DFT results

[vdW-DF-C09] CuAl2 (I4/mmm): volume = 14.5 Å³/atom [lab value: CuAl2 (I4/mcm): volume 14.96 Å³/atom (diffraction)]
[PBE] TiPtS3Se, sheet: formation energy = -0.78 eV/atom